{"compound": "ordered Hf₀.₅Zr₀.₂₅Ti₀.₂₅N", "space_group": "Cmmm", "method": "PET-MAD-S 1.6 (machine-learned potential)", "Hill-averaged shear modulus GH [GPa]": 136.4, "Young's modulus (Voigt–Reuss–Hill average) [GPa]": 340.4, "Voigt-Reuss-Hill Poisson ratio ν_VRH": 0.248}
{"compound": "Co₃Cu(100) slab", "space_group": "I4/mmm", "system": "slab thickness = 7.0 Å", "method": "DFT (PBEsol)", "work function φ [eV]": 4.8}
{"compound": "Na₂PbO₂", "space_group": "P2₁2₁2₁", "method": "PBE+D3(BJ)", "calculated widest DOS gap near the Fermi level EF [eV]": 2.190, "calculated energy gap between occupied and unoccupied states [eV]": 2.190}
{"compound": "ordered K₀.₄Na₀.₆Br", "space_group": "I4/mmm", "method": "PBE0+D3(BJ)-ATM", "calculated widest DOS gap near the Fermi level EF [eV]": 5.983, "calculated energy gap between occupied and unoccupied states [eV]": 5.983}
{"compound": "RbNaHI(110) slab", "space_group": "P4mm", "system": "slab thickness = 6.1 Å", "method": "DFT (PBE)", "ionization potential [eV]": 4.6}
{"compound": "ordered LiZnSb₀.₇₅P₀.₂₅", "space_group": "P4̄3m", "method": "DFT (PBEsol)", "heat of formation [eV/atom]": -0.4}
{"compound": "Nb₈CN₇", "space_group": "P3̄m1", "method": "SevenNet-0 (machine-learned potential)", "atomic volume [Å^3/atom]": 11}
{"compound": "CuO(101) slab", "space_group": "P4₂/mmc", "system": "slab thickness = 15.1 Å", "method": "DFT-LDA", "density of states N(E) averaged over approximately EF ± 0.2 eV [states/eV per atom]": 0.596}
{"compound": "Ag", "system": "(111) film, about 12 Å thick, with Cu for the outermost Ag", "method": "DFT (PBEsol)", "remark": "doubtful", "work function φ [eV]": 4.5}
{"compound": "wurtzite CdTe(101̄0) slab", "system": "slab thickness = 12.1 Å", "method": "r2SCAN meta-GGA", "E_vac − E_CBM [eV]": 3.9, "measured": "CdTe (F-43m): electron affinity = 4.28 eV"}
{"compound": "Hf₃Si₃N₈", "space_group": "R3", "system": "neutral Cu interstitial, supercell size: 28 atoms, reference: pure elements", "method": "WC", "remark": "doubtful: it includes the strain energy of another functional's geometry", "defect formation energy [eV]": 3.5}
{"compound": "SiO₂(100) slab", "space_group": "Pna2₁", "system": "slab thickness = 5.1 Å", "method": "DFT (PBEsol)", "E_vac − E_CBM [eV]": 2.8, "measured": "SiO2 (phase not stated): electron affinity = 0.9 eV"}
{"compound": "LaNiSi", "space_group": "I41md", "system": "(100) surface, 10.5 Å film", "method": "DFT (PBE)", "surface formation energy [J/m^2]": 1.3}
{"compound": "Bi₂SbTe₃", "space_group": "P3m1", "system": "neutral Bi-site vacancy (site 2 of 4), supercell size: 36 atoms, reference: pure elements", "method": "PBE+D3(BJ)", "defect formation energy [eV]": 2.1}
{"compound": "ordered ZrGe₀.₅Si₀.₅O₄", "space_group": "I4̄", "system": "neutral O-site vacancy (next to 1 Si), 24 atoms per supercell", "method": "DFT (PBE)", "largest displacement of a host atom [Å]": 0.210}
{"compound": "Ba₂Te₃(110) slab", "space_group": "I4₁md", "system": "slab thickness = 4.7 Å", "method": "DFT (PBE)", "ionization potential [eV]": 4.3}
{"compound": "Mo₃S₄Se₂", "space_group": "Cm", "method": "DFT-LDA", "remark": "doubtful", "effective mass of electrons [m₀]": 0.58}
{"compound": "Cs₂NaScF₆(110) slab", "space_group": "Fm3̄m", "system": "slab thickness = 12.1 Å", "method": "DFT-LDA", "surface formation energy [J/m^2]": 0.5}
{"compound": "VPt₂Se₆", "space_group": "C2/m", "method": "PBE+D3(BJ)", "remark": "doubtful: the cell's symmetry or starting geometry may have kept it from a lower structure", "calculated band gap Eg [eV]": 0.0}
{"compound": "AgCdSb(110) slab", "space_group": "F4̄3m", "system": "slab thickness = 9.3 Å", "method": "PET-OMAD-S (machine-learned potential)", "surface formation energy [J/m^2]": 0.6}
{"compound": "ordered Sn₀.₂₅Ge₀.₇₅", "space_group": "Pmn2₁", "system": "B-for-Ge substitution (next to 4 Ge), with 16.7% boron", "method": "r2SCAN meta-GGA", "density of states N(E) averaged over approximately EF ± 0.4 eV [states/eV per atom]": 0.202}
{"compound": "ordered Ge₀.₅Si₀.₅O₂(100) slab", "space_group": "Pmn2₁", "system": "slab thickness = 7.0 Å", "method": "DFT-LDA", "ionization potential [eV]": 7.2}
{"compound": "ordered Mo₀.₅W₀.₅Se₁.₅Te₀.₅", "system": "2D form", "method": "DFT (PBE)", "remark": "doubtful: it includes the strain energy of another functional's geometry", "ΔE_mix vs. isostructural 2D W₂Se₃Te and 2D Mo₂Se₃Te [meV/atom]": 0.400}
{"compound": "ordered GeS₀.₅Se₀.₅", "space_group": "P2₁/m", "system": "2D form, 2-layer", "method": "optB88-vdW", "E_vac − E_CBM [eV]": 3.8}
{"compound": "CoPdSi₂", "space_group": "P2₁", "method": "DFT-LDA", "remark": "doubtful: it includes the strain energy of another functional's geometry", "heat of formation [eV/atom]": -0.5}
{"compound": "InAl2As3", "space_group": "P3m1", "system": "(11-20) surface, 4.1 Å film", "method": "r2SCAN meta-GGA", "ionization potential [eV]": 5.8}
{"compound": "As2Se3", "space_group": "P21/c", "method": "PBE+D3(BJ)", "reciprocal of the direction-averaged inverse hole effective mass [m₀]": 0.494}
{"compound": "Ta₃HfMn₂Sb₂", "space_group": "Pm", "method": "r2SCAN meta-GGA", "remark": "doubtful: it includes the strain energy of another functional's geometry", "enthalpy of mixing ΔH_mix from the Pmm2 end members Ta₃Mn₃Sb₂ and Ta₃Hf₃Sb₂ [meV/atom]": -37.42}
{"compound": "SnGeO4", "space_group": "Pmn21", "system": "Bi substituting for Sn, 1 in 4", "method": "HSE06 hybrid DFT", "remark": "doubtful", "total spin moment ms of the cell [Bohr magnetons]": 0.500, "highest spin moment of any atom [Bohr magnetons]": 0.088}
{"compound": "HfSiO₄(110) slab", "space_group": "I4₁/amd", "system": "slab thickness = 11.7 Å", "method": "r2SCAN meta-GGA", "calculated band gap Eg [eV]": 5.2, "measured": "bulk HfSiO4 (amorphous): band gap = 6.0 eV"}
{"compound": "InGa₅Se₄S₂", "space_group": "Cm", "system": "2D form, 1L", "method": "PBE+D3(BJ)", "remark": "doubtful", "ionization potential [eV]": 5.9}
{"compound": "LaBiAl₂O₆", "space_group": "R3", "method": "r2SCAN meta-GGA", "reciprocal of the direction-averaged inverse hole effective mass [m₀]": 1.984}